Simulation summary

stannite-type Cu2CoSnS4 by vdW-DF-cx → cell parameter a 5.352 Å, c 10.557 Å; vs experiment: a = 5.399 Å (tetragonal)
MnP-type IrSi (Pnma) by r2SCANh → computed bandgap 0.00 eV
double perovskite Ba2GdNbO6 (I4/m) by RPBE → cell parameter a 6.084 Å, c 8.677 Å; vs experiment: a = 5.996, c = 8.515 Å (powder, 295 K, combined synchrotron X-ray and neutron Rietveld refinement)
millerite (NiS) by HSE → magnetization M 0.02 μB per atom